DFT results

Q: What does DFT (PBE) give for tetragonal WSi2 [I4/mmm] (-2.4% uniaxial strain along [001])?
A: The mean atomic volume is 13.4 Å^3/atom.
As measured, unstrained WSi2 (I4/mmm) has a volume of 13.48 Å³/atom (diffraction).

Task: estimate the DFT (PBE) result for zinc-blende indium phosphide.
Answer: electron band mass 0.05 m0
As measured, it has an electron mass of 0.075 m_e (zincblende, 298 K).

Q: What does DFT (r2SCAN) give for CaMn3Zr4O12 [No. 204]?
A: The net magnetization is 0.25 μB/atom.

Q: What does DFT (r2SCAN) give for BaPbHf2O6 [No. 25]?
A: The mean atomic volume is 14.3 Å^3/atom.

Q: What does DFT (PBEsol) give for NaSb [No. 123] (+2% biaxial strain in the (001) plane, other dimensions held) (remark: without LO-TO splitting)?
A: The highest-frequency Γ mode without LO–TO splitting is 171 cm-1.

Q: What does DFT (PBEsol) give for MoLi7 [Fm-3m]?
A: The density ρ is 1.671 g/cm^3, the average nearest-neighbor distance is 2.939 Å, the cell length a is 8.313 Å and the mean bond length between the Li site and its 12 nearest neighbours is 2.939 Å.

Task: estimate the MACE-MPA-0 (machine-learned potential) result for IrPt [No. 166] (+1.5% biaxial strain in the (10-10) plane).
Answer: mean atomic volume 15.2 Å^3/atom

Task: estimate the LDA+U result for CrAlO2Cl2 [No. 25] (remark: doubtful).
Answer: electron band mass 1.27 m0

Q: What does BLYP give for Pt3Zn3Sn2 [No. 6] (+2.4% shear strain between [010] and [100]) (remark: doubtful: it relaxed to a cell whose proportions differ from the given one's by over 8%)?
A: The electronic density of states near the Fermi level (within about 0.2 eV) is 0.332 states/eV per atom, the E_strain is 1.465 meV/atom and the shearing stress (τ) is 0.964 GPa.

Q: What does DFT (PBEsol) give for Nb2W2CN3 [No. 65]?
A: The E_f is -0.53 eV per atom.

Q: What does DFT (r2SCAN) give for ZrNbN2 [No. 74] (+0.5% uniaxial strain along [100])?
A: The cell length a is 6.399 Å, the b is 8.989 Å, the length of lattice vector c is 6.340 Å, the density ρ is 7.728 g/cm^3, the average nearest-neighbor distance is 2.244 Å and the d_min(Nb–first shell) is 2.239 Å.

Task: estimate the DFT (PBE) result for Li2TaNbO6 [No. 148] (at 2 GPa).
Answer: electron band mass 0.64 m0

Task: estimate the DFT (r2SCAN) result for NbO2 [I41/amd] (+1% uniaxial strain along [110]).
Answer: cell length a 4.020 Å, length of lattice vector c 8.799 Å, density ρ 5.836 g/cm^3, average nearest-neighbor distance 2.010 Å, d_min(O–first shell) 2.010 Å and longest O–neighbour distance in the first coordination sphere 2.150 Å
In the lab, unstrained NbO2 (I41/a) shows a density of 5.9 g/cm³ (single crystal, 293 K).

Task: estimate the HSE06+D3(BJ) result for a sheet of GeSnI4 (+0.75% biaxial strain in its plane).
Answer: calculated E_gap 2.49 eV

Q: What does GFN1-xTB (tight binding) give for CoNi4Si10 [No. 71] (+2.4% biaxial strain in the (001) plane)?
A: The E_strain is 6.756 meV/atom and the mean biaxial stress (tension positive) is 2.611 GPa.

Task: estimate the DFT (PBEsol) result for cubic KTO (+1.6% biaxial strain in the (001) plane, other dimensions held).
Answer: frequency of the lowest Γ-point optical mode (negative values denote imaginary frequencies) -143.9 cm-1, average high-frequency dielectric constant 5.628, direction-averaged n(0) 2.372 and refractive index difference ne − no -0.013
As measured, unstrained KTaO3 (Pm-3m) has an electronic permittivity of 4.592. As measured, unstrained KTaO3 (cubic, Pm-3m) has a refractive index of 2.24 (single crystal, at 623 nm).

Q: What does DFT (r2SCAN) give for ordered In0.375Al0.625P [No. 156]?
A: The E_f is -0.57 eV per atom.

Task: estimate the DFT (PBE) result for HP3-silicon disulfide.
Answer: calculated E_gap 3.29 eV

Q: What does RPBE give for a sheet of WMoS4?
A: The conduction band minimum below the vacuum level is 3.93 eV.

Task: estimate the PET-MAD-S 1.6 (machine-learned potential) result for ordered ZnSe0.25Te0.75 [No. 160].
Answer: C44 22.63 GPa

Task: estimate the DFT (PBE) result for CaHfPd4P4 [No. 12] (-2% uniaxial strain along [010]) (remark: doubtful: the cell's symmetry or starting geometry may have kept it from a lower structure).
Answer: electronic density of states near the Fermi level (within about 0.2 eV) 0.347 states/eV per atom, E_strain 12.03 meV/atom and longitudinal stress in uniaxial tension (+) or compression (−) -2.736 GPa

Task: estimate the DFT (PBE) result for corundum-type indium(III) oxide [No. 167] (-1.5% uniaxial strain along [0001]).
Answer: electron band mass 0.16 m0
Experiment gives unstrained In2O3 (cubic, Ia-3) an electron mass of 0.3 m_e.

Task: estimate the PET-OMat-S (machine-learned potential) result for MgMnO2 [No. 123] (remark: not the ground state).
Answer: C11 251.0 GPa, C12 123.7 GPa, C13 -29.01 GPa, C33 163.3 GPa and C44 -6.63 GPa

Task: estimate the DFT (PBE) result for AgCu2In [No. 216].
Answer: mean atomic volume 16.0 Å^3/atom

Q: What does DFT (PBE) give for WGeC2 [No. 156] (remark: doubtful: it includes the strain energy of another functional's geometry)?
A: The E_f is 0.51 eV per atom.

Task: estimate the DFT (r2SCAN) result for AuCu2Sn [Pmmn] (+1.12% shear strain between [001] and [010]).
Answer: electronic density of states near the Fermi level (within about 0.2 eV) 0.249 states/eV per atom, E_strain 0.098 meV/atom and shearing stress (τ) 0.203 GPa

Task: estimate the PET-OMat-S (machine-learned potential) result for PtAgCu2 [No. 166].
Answer: E_f -0.03 eV per atom

Task: estimate the DFT (PBE) result for Ta3Mo3N4 [No. 99] (+2.25% shear strain between [110] and [001]) (remark: doubtful).
Answer: electronic density of states near the Fermi level (within about 0.2 eV) 0.316 states/eV per atom

Q: What does PET-OMAD-S (machine-learned potential) give for InGa2As3 [No. 119] (remark: without LO-TO splitting)?
A: The highest-frequency Γ mode without LO–TO splitting is 246 cm-1.

Task: estimate the PET-OMAD-S (machine-learned potential) result for Ti2NbW3Al10 [No. 99] (+3% biaxial strain in the (110) plane).
Answer: mean atomic volume 16.0 Å^3/atom

Q: What does DFT (PBEsol) give for HfZrGeO6 [P3m1]?
A: The harmonic mean of the directional hole effective masses is 0.962 m0.

Task: estimate the DFT (r2SCAN) result for rock-salt tin monoselenide [No. 225].
Answer: mean atomic volume 27.3 Å^3/atom
Experimentally, it has a volume of 27.27 Å³/atom (diffraction).